| Crystal | Symmetry | Case | Method | Remark | Calculated band gap [eV] | experiment |
|---|---|---|---|---|---|---|
| Au4PdSr | P-6m2, no. 187 | - | r2SCAN+SOC | - | 0.00 | - |
| GaInAsP | R3m, no. 160 | - | HISS | - | 0.67 | - |
| Cu4CdCaO6 | Pmm2, no. 25 | biaxial ε∥ = -1.5%, (100) plane | PBEsol | - | 0.00 | - |
| Sn2ZrC3 | Imm2, no. 44 | - | evGW@r2SCAN | - | 1.57 | - |
| RbFrS4 | C2/m, no. 12 | - | HSE12s | - | 0.00 | - |
| Au3Sn6BiSb2 | C2/m | -1.5% uniaxial strain along [001] | HSE06 | - | 0.00 | - |
| GaCu2AgS4 | I-42m, no. 121 | - | HSE06 | - | 0.00 | - |
| 4H-carborundum | P63mc, no. 186 | at 15 GPa | GW (G₀W₀@HSE06) | - | 3.47 | SiC (4H polytype, P63mc) at ambient pressure: band gap 3.26 eV |
| ordered GaSe0.5S0.5 | R3m, no. 160 | biaxial ε∥ = +2%, (0001) plane | r2SCAN0 | - | 2.62 | - |
| Zn4CdS4Se | R3m, no. 160 | - | HSE06 | - | 1.81 | - |
| Cu4InEr | F-43m, no. 216 | - | HSE06 | - | 0.00 | - |
| Bi4As2Se3S | Cm, no. 8 | - | evGW@r2SCAN | doubtful: the step to a band edge, which was taken from another method's bands, may not hold here | 0.61 | - |
| InNaRb2F6 | I4/m, no. 87 | biaxial ε∥ = +3.6%, (110) plane | LDA | - | 5.10 | - |
| PtPdSi2 | Pmn21, no. 31 | - | v2-sregTM | - | 0.00 | - |
| ZrHf3CN2 | I4mm, no. 107 | cell parameters taken from Hf3NbCN2 | HSE06 | - | 0.00 | - |
| TlKS5 | Cm, no. 8 | - | DD-PBE0 | - | 2.77 | - |
| ScSnTe | P4/nmm | at 2 GPa | r2SCAN+SOC | - | 0.00 | - |
| A15 IrV3 | - | biaxial ε∥ = +1.2%, (111) plane | r2SCAN+D3(BJ) | - | 0.00 | unstrained IrV3 (A15, Pm-3n): band gap 0 eV (a metal, no gap) |
| GaAsO4 (gallium(III) arsenate) | I41/amd, no. 141 | - | LDA | - | 1.75 | - |
| VPb2I6 | C2/m | on the lattice of VSn2I6 | HSE06 | - | 2.79 | - |
| NbBiBa2O6 | C2/m, no. 12 | - | HSE06 | - | 3.11 | NbBiBa2O6 (double perovskite, R-3): band gap 2.8 eV (film, 300 K, UV-vis-NIR absorption) |
| Pb3NbZr2Mg6 | C2/m, no. 12 | - | HSE06 | - | 0.00 | - |
| gray tin (elemental tin) | - | biaxial ε∥ = +2.4%, (001) plane | r2SCAN+rVV10 | - | 0.00 | unstrained Sn (α (gray tin), Fd-3m): band gap 0.0 eV (zero-gap) |
| MgTl2SiS4 | I-42m, no. 121 | cell parameters taken from K2MgSiS4 | PBEsol | - | 0.71 | - |
| VNICl3 | P-1, no. 2 | - | HSE06+D3(BJ) | - | 2.38 | - |
| Ti3S4Te2 | P3m1 | - | v2-sregTM | - | 0.00 | - |
| 2-MnP4 | P-1 | - | r2SCAN+rVV10 | - | 0.64 | MnP4 (monoclinic 8-layer (8L), C2/c): band gap 0.28 eV (single crystal, thermal gap, twice the resistivity activation energy, resistivity vs temperature) |
| WCu2Ni | I4/mmm | - | HISS | - | 0.00 | - |
| L12 Pd3Fe | Pm-3m, no. 221 | at 10 GPa | r²SCAN | - | 0.00 | Pd3Fe (Pm-3m) at ambient pressure: band gap 0 eV (a metal, no gap) |
| Pb2Cd2SSe3 | P3m1, no. 156 | - | HSE06 | - | 1.69 | - |
| Sc2S | P-3m1 | +1.2% uniaxial strain along [1-100] | HSE06 | - | 0.00 | - |
| Zn2BeCdS4 | R3m, no. 160 | cell parameters taken from MgBeZn2S4 | LDA | - | 1.87 | - |